First-principles data

Calculations on SrAl2TiO6 (P4/mmm, #123) (in the SrAl2PbO6 lattice) with GGA-PBE yield a calculated E_g of 0.33 eV.
Calculations on LiAg2Al (P4/mmm, #123) with GGA-PBE yield a calculated E_g of 0.00 eV.
With LDA, we obtain for W2Ni3Co3 (Amm2) (on the lattice of W2Rh3Co3) a calculated E_g of 0.00 eV.
With LDA, we obtain for BiSb (bismuth antimonide) (R3m, #160) (+1.5% uniaxial strain parallel to [0001]) a calculated E_g of 0.00 eV.
With r²SCAN, we obtain for Li2BiNbO6 (R3, #146) a calculated E_g of 1.78 eV.
With r²SCAN, we obtain for In4Al2NSb5 (P3m1, #156) a calculated E_g of 0.00 eV.
With LDA, we obtain for GeSiO4 (P21/c) (+1.5% uniaxial strain along [001]) a calculated E_g of 2.73 eV.
Calculations on a sheet of CrI3 with HSEsol yield a calculated E_g of 2.12 eV.
With TASK, we obtain for HfZr2TiO8 (I-42m, #121) a calculated E_g of 4.32 eV.
Calculations on InHgAsS3 (Cc, #9) with PBE0@PBE yield a calculated E_g of 2.08 eV.
With mBJ, we obtain for Sr2BiTaO6 (Pmm2, #25) a calculated E_g of 2.59 eV.
With GGA-PBEsol, we obtain for Sr2HfSnO6 (P4/m, #83) (at 12 gigapascals) a calculated E_g of 4.14 eV.
With r2SCAN+rVV10, we obtain for TeTiO4 (Cmmm, #65) a calculated E_g of 0.92 eV.
When Ta2O5 (phase not stated) is measured, the band gap is 4.0 eV (n-type). Calculations on Ta2O5 (ditantalum pentoxide) (I4/mmm, #139) with TPSS yield a calculated E_g of 1.74 eV.
Calculations on ordered Sc0.5In0.5N (C2, #5) with LAK yield a calculated E_g of 2.02 eV.
With HSE06@PBE, we obtain for a nanosheet of ordered W0.5Mo0.5Se2 a calculated E_g of 2.11 eV.
Calculations on In3GaSb2As2 (P3m1) with PBE0 yield a calculated E_g of 0.00 eV.
Experimentally, GaAl3N4 (alloy, P63mc) has a band gap of 5.2 eV (film, doped, 295 K, photoluminescence). Calculations on GaAl3N4 (Pm) (+1% biaxial strain in the (010) plane) with HSE06@PBE yield a calculated E_g of 4.71 eV.
With HSEsol, we obtain for LaCuSTe (P21/c, #14) a calculated E_g of 1.03 eV.
With PBE+D3, we obtain for Mg2SiGeN4 (Pc, #7) (ε_biax = +1.5% in the (010) plane) a calculated E_g of 3.15 eV.
Calculations on ordered Ga0.125Al0.875P (Pm, #6) (-2% uniaxial strain parallel to [010]) with HSE yield a calculated E_g of 2.35 eV.
In the lab, ZnSnO3 (R-3) shows a band gap of 3.7 eV (powder, optical absorption). With PBE0@PBE, we obtain for ZnSnO3 (R32) a calculated E_g of 3.74 eV.
When unstrained GeTe (distorted rock salt, R3m) is measured, the band gap is 0.6 eV. With WC, we obtain for rhombohedral germanium(II) telluride (ε_biax = -1.6% in the (0001) plane) a calculated E_g of 0.21 eV.
With r2SCAN+D3(BJ), we obtain for CsAuSe (Cmcm, #63) (+2.4% uniaxial strain parallel to [100]) a calculated E_g of 2.11 eV.
Calculations on NiCo5Pd2 (P3m1, #156) (ε_biax = +3% in the (0001) plane) with WC yield a calculated E_g of 0.00 eV.
In the lab, SrTiO3 (Pm-3m) shows a band gap of 3.25 eV (cubic perovskite). With LDA, we obtain for cubic strontium titanium trioxide a calculated E_g of 1.88 eV.
Calculations on InGaAlP3 (Imm2, #44) (+2% biaxial strain in (001), no Poisson relaxation) with PBE0@PBE yield a calculated E_g of 2.52 eV.
Experiment gives unstrained WSe2 (layer-type, P63/mmc) a band gap of 1.2 eV. Calculations on WSe2 (tungsten(IV) selenide) (P63/mmc, #194) (in the WS2 lattice) with HSE06@PBE yield a calculated E_g of 1.03 eV.
Calculations on Hg2AsBr (P3m1, #156) with GGA-PBE yield a calculated E_g of 0.00 eV.
Experimentally, MgGeN2 (Pna21) has a band gap of 4.28 eV (film, optical transmittance). Calculations on MgGeN2 (magnesium germanium nitride) (P3m1, #156) (ε_biax = +2% in the (0001) plane) with PBE0 yield a calculated E_g of 1.89 eV.
As measured, unstrained TlCl (Pm-3m) has a band gap of 3.22 eV (indirect). Calculations on TlCl (Cmcm) (+0.5% biaxial strain in the (100) plane) with HSE06@PBE yield a calculated E_g of 2.93 eV.
In the lab, BaTiO3 (Pm-3m) shows a band gap of 3.41 eV (thermal gap from high-temperature equilibrium conductivity (above 600 C), conductivity minimum vs PO2). Calculations on cubic BaTiO3 (Pm-3m) (started as Pm-3m) with GW (G0W0@PBE) yield a calculated E_g of 3.03 eV.